crystal, space group, case, theory, remark, result, observed
monoclinic C8H2Cl4O4, "C2/m, monoclinic", at 3 GPa, BEEF-vdW, -, theoretical band gap 3.37 eV, -
CrPd9Au2, I4/mmm, I4/mmm order with 67% unlike pairs, r²SCAN, doubtful, net moment 0.03 μB/atom, -
orthorhombic Ga2O3 (gallium(III) oxide), "Pnma, orthorhombic", -, HSE06, -, theoretical band gap 3.39 eV, Ga2O3 (C2/m): band gap 4.9 eV (direct)
NbMo3C4, Fmm2, -, PBEsol, -, volume 10.4 Å³/atom, -
CaYPd2As2, P-3m1, -, PBEsol, -, density of states within about 0.2 eV of the Fermi level 0.369 states/eV per atom, -
CuAl2-type iron digermanide, -, -, HSE06, -, density of states within about 0.2 eV of the Fermi level 0.219 states/eV per atom; spin polarisation near the Fermi level 45.34 %; largest spin moment on one atom 2.559 μB, "ordered moment 1.2 μB (tetragonal Al2Cu type, for Fe)"
cubic Ti3Sn, "Pm-3m, cubic", -, PBEsol+DMFT, -, theoretical band gap 0.00 eV, -
monoclinic W2S3, "P21/m, monoclinic", +1% biaxial strain in the (001) plane, LDA, -, theoretical band gap 0.00 eV, -
Sc3GaSb4Se4Te8, Pm, -, vdW-DF2, -, energy of formation -0.60 eV/atom, -
triclinic C12H16NiO2S8, "P-1, triclinic", at 2 GPa, evGW0@r2SCAN, -, theoretical smallest direct gap 1.738 eV, -
rhombohedral MgHg3S4, "R3m, rhombohedral", -, AM05, -, energy of formation -0.43 eV/atom, -
VPt3Se4Te4, P3m1, spins alternating (0001) planes, rVV10, -, density of states within about 0.4 eV of the Fermi level 0.486 states/eV per atom; largest spin moment on one atom 1.631 μB; energy relative to the ferromagnetic start 1.24 meV per V atom, -